## ZrGeO4 (C2/m)
DFT (PBEsol) results
bulk modulus: 141 GPa
experiment: ZrGeO4 (I41/a): bulk modulus = 238 GPa

## ZnMgSe₂ (Cm)
MACE-MPA-0 (machine-learned potential) results
bulk modulus: 49 GPa

## NbTi₂Hf₃N₆ (Amm2)
PET-OMat-S (machine-learned potential) results
bulk modulus: 258 GPa

## monteponite (CdO)
MACE-MPA-0 (machine-learned potential) results
bulk modulus: 123 GPa
experiment: bulk modulus = 150 GPa (powder, high-pressure X-ray diffraction)

## ZnHgSSe (R3m)
MACE-MPA-0 (machine-learned potential) results
bulk modulus: 53 GPa

## ZnCdMg₂Se₄ (R3̄m)
RPBE results
bulk modulus: 60 GPa

## TiHfPb₂O₆ (P4mm)
DFT (PBEsol) results
bulk modulus: 129 GPa

## rutile SnO₂, starting from the rutile prototype
r2SCAN meta-GGA results
bulk modulus: 207 GPa
experiment: bulk modulus = 212.3 GPa (cassiterite (rutile structure), 298 K, adiabatic)

## AlGa₄PAs₄ (R3m)
GFN1-xTB (tight binding) results
bulk modulus: 59 GPa

## C15 Zn₂Hf (Fd3̄m)
r2SCAN meta-GGA results
bulk modulus: 121 GPa

## Ba3ZrNbSnO9 (Amm2)
MACE-MPA-0 (machine-learned potential) results
bulk modulus: 120 GPa

## VTi₃HfN₅ (R3m)
SevenNet-l3i5 (machine-learned potential) results
bulk modulus: 276 GPa

## cubic SrTiO3 (Pm-3m)
DFT (PBEsol) results
bulk modulus: 185 GPa
experiment: bulk modulus = 174.1 GPa (adiabatic)

## AlIn₂N₃ (P3̄m1)
DFT (PBE) results
bulk modulus: 184 GPa

## Li₈GeO₆ (P6₃cm)
rigid-ion Morse (force field) results
bulk modulus: 106 GPa

## Rh₂Sb (Fm3̄m)
MACE-MPA-0 (machine-learned potential) results
bulk modulus: 147 GPa

## SnZrC₂ (P4̄m2)
MACE-MPA-0 (machine-learned potential) results
bulk modulus: 101 GPa

## GePb3 (P-4m2)
PET-MAD-S 1.6 (machine-learned potential) results
bulk modulus: 37 GPa

## Ga2AlP3 (I-4m2)
r²SCAN+D3(BJ) results
bulk modulus: 93 GPa

## Cd₃SSe₂ (P3̄m1)
DFT (PBEsol) results
bulk modulus: 75 GPa

## Ga₃P₂As (I4̄m2), constrained to the In₃P₂As lattice
PET-OMAD-S (machine-learned potential) results
bulk modulus: 24 GPa

## half-Heusler PtMnSb
r2SCAN meta-GGA results
bulk modulus: 118 GPa

## MoCrN₂ (R3̄m)
MACE-MPA-0 (machine-learned potential) results
remark: not the ground state
bulk modulus: 220 GPa

## Co₆MoW (P6̄m2)
SevenNet-0 (machine-learned potential) results
bulk modulus: 269 GPa

## α-Sn (Fd-3m)
WC results
bulk modulus: 42 GPa
experiment: bulk modulus = 42.5 GPa (semiconducting form)

## AgCoYB₂ (I4̄m2)
PET-OMat-S (machine-learned potential) results
bulk modulus: 151 GPa

## WC-type NbN (P6̄m2)
DFT-LDA results
bulk modulus: 354 GPa
experiment: NbN (hexagonal epsilon-NbN, P63/mmc): bulk modulus = 373.3 GPa (ceramic, 300 K, ultrasonic interferometry)

## BiLiO₃ (R3̄c)
DFT (PBEsol) results
bulk modulus: 116 GPa

## Co₂PdMn (P4mm)
PET-OMat-S (machine-learned potential) results
bulk modulus: 162 GPa

## AgMo (Cmmm)
MACE-MPA-0 (machine-learned potential) results
bulk modulus: 183 GPa

## Ge₃Si₃N₈ (R3̄m)
DFT (PBEsol) results
bulk modulus: 267 GPa

## Al₃Ir (Pmm2)
PET-OMAD-S (machine-learned potential) results
bulk modulus: 151 GPa